compound & symmetry & case & functional & remark & result & expt. \\
\hline
Sn7Si9 & P3m1 & - & DFT (PBE) & - & electronic DOS in a window of about ±0.4 eV centered on the Fermi energy 0.295 states/eV per atom & - \\
L12 Ga3Lu & - & - & DFT (PBEsol) & - & lattice parameter along the a axis 4.144 Å; mass per unit volume 8.965 g/cc; mean NN distance 2.930 Å & a = 4.19 Å (cubic AuCu3-type, powder X-ray diffraction) \\
fluorite-type CoSi2 & No. 225 & -1.5% uniaxial strain along [110] & DFT-LDA & - & minimum optical phonon frequency ω_min at the Γ point (imaginary modes negative) 339.4 cm⁻¹ & - \\
ZrTiO4 & Cmmm & +0.75% uniaxial strain along [001] & PET-MAD-S 1.6+D3(BJ) (machine-learned potential) & - & minimum optical phonon frequency ω_min at the Γ point (imaginary modes negative) -204.1 cm⁻¹ & - \\
InBNSb & P3m1 & - & rev-vdW-DF2 & - & formation energy 0.55 eV/atom & - \\
Cu4Pt & No. 71 & +1.6% biaxial strain in the (001) plane & WC & - & electronic DOS in a window of about ±0.2 eV centered on the Fermi energy 0.349 states/eV per atom & - \\
ScIn3C3 & P-6m2 & - & PET-OMat-S (machine-learned potential) & without LO-TO splitting & highest phonon wavenumber at q = 0 (without LO–TO splitting) 508 cm⁻¹ & - \\
CdPbS3Sn & No. 107 & - & PET-OMAD-S (machine-learned potential) & - & minimum optical phonon frequency ω_min at the Γ point (imaginary modes negative) -27.76 cm⁻¹ & - \\
InMn4O8 & No. 186 & - & PBE+U & - & largest atomic spin magnetic moment 4.530 μB & - \\
Cr2F3Cl3 & - & sheet, +0.8% uniaxial strain in its plane, at right angles to a shortest lattice vector & DFT (PBE) & - & largest atomic spin magnetic moment 3.043 μB & - \\
NbO8RuV2 & No. 8 & +2.25% uniaxial strain along [001], other dimensions held & PET-OMat-S (machine-learned potential) & - & strain energy 4.751 meV per atom; axial stress under uniaxial loading (tensile positive) 4.950 GPa & - \\
MoO9W2 & No. 164 & +3.6% biaxial strain in the (0001) plane, other dimensions held & MACE-MPA-0 (machine-learned potential) & - & strain energy 47.95 meV per atom; ⟨σ∥⟩ (tension positive) 13.84 GPa & - \\
Hf3N2Zr & No. 38 & at 5 GPa & r2SCAN meta-GGA & - & atomic volume 15.1 Å³ per atom & - \\
Fe5Ge2Sn2V & No. 8 & - & MACE-MPA-0 (machine-learned potential) & - & bulk modulus B0 89 GPa & - \\
Al2GaN2As & P3m1 & - & DFT (PBEsol) & - & electronic DOS in a window of about ±0.2 eV centered on the Fermi energy 0.193 states/eV per atom & - \\
BaBiMnPb & No. 44 & +1.2% uniaxial strain along [001] & DFT (PBE) & - & electronic DOS in a window of about ±0.2 eV centered on the Fermi energy 0.623 states/eV per atom; spin polarization near the Fermi level -0.94 %; largest atomic spin magnetic moment 3.832 μB; strain energy 0.189 meV per atom; axial stress under uniaxial loading (tensile positive) 0.212 GPa & - \\
CsKPdF6 & F-43m & - & PET-OMAD-S+D3(BJ) (machine-learned potential) & - & GH 8.00 GPa; E_Hill 21.10 GPa; elastic modulus C11 29.32 GPa; elastic modulus C12 14.41 GPa; elastic modulus C44 8.38 GPa & - \\
GaO3Sc & No. 194 & +2% biaxial strain in the (0001) plane & DFT (PBE) & - & computed min. direct gap 2.646 eV & - \\
H4PbSr & No. 187 & - & DFT (PBE) & - & computed band gap 0.00 eV & - \\
In4SSeTe2 & - & two-dimensional (2D) nanosheet & r2SCAN meta-GGA & doubtful & CBM depth below vacuum 4.28 eV & - \\
Al4As3Sb & R3m & +2% biaxial strain in the (0001) plane, other dimensions held & DFT (PBE) & - & mean NN distance 2.526 Å; minimum distance from Sb to its nearest neighbors 2.641 Å; maximum first-shell bond length around antimony 2.703 Å & - \\
rock-salt RbCl & Fm-3m & -3% biaxial strain in the (001) plane & GW (G0W0@PBE) & - & computed min. direct gap 7.863 eV & unstrained RbCl (NaCl type, Fm-3m): band gap = 8.2 eV \\
wurtzite GeSi & No. 186 & -2.25% uniaxial strain along [1-100] & GFN1-xTB (tight binding) & - & strain energy 4.079 meV per atom; axial stress under uniaxial loading (tensile positive) -2.502 GPa & - \\
CrNbO6PbSr & No. 216 & - & DFT (PBEsol) & - & largest atomic spin magnetic moment 2.540 μB & - \\
SSeZn2 & No. 8 & - & PET-OMat-S (machine-learned potential) & - & GH 30.38 GPa; E_Hill 78.28 GPa & - \\
CrNbS4 & - & sheet, on the lattice of CrNbSe4 & DFT-LDA & - & magnetic moment per atom 0.44 μ_B/atom & - \\
F6SnTl2 & No. 164 & - & SevenNet-0 (machine-learned potential) & - & atomic volume 18.2 Å³ per atom & - \\
GeO6Ti2 & No. 5 & - & rigid-ion Morse (force field) & doubtful & minimum optical phonon frequency ω_min at the Γ point (imaginary modes negative) 14.25 cm⁻¹ & - \\
F3MnNaO & No. 4 & - & PBE+U & - & atomic volume 12.3 Å³ per atom & - \\
BInP2 & No. 160 & - & DFT (PBEsol) & - & elastic modulus C33 243.0 GPa; elastic modulus C44 41.75 GPa; νH 0.286; estimated Vickers hardness (empirical correlation) 6.496 GPa; vL (polycrystal) 5.742 km s⁻¹; polycrystalline transverse sound velocity 3.142 km s⁻¹ & - \\
β-N4Si3 & No. 176 & +2% biaxial strain in the (11-20) plane & DFT (PBEsol) & - & atomic volume 10.7 Å³ per atom & unstrained N4Si3 (P63/m): volume = 10.39 Å³/atom (200 K, diffraction) \\
Al3As2Sb & No. 156 & - & PET-MAD-S 1.6 (machine-learned potential) & - & atomic volume 25.0 Å³ per atom & - \\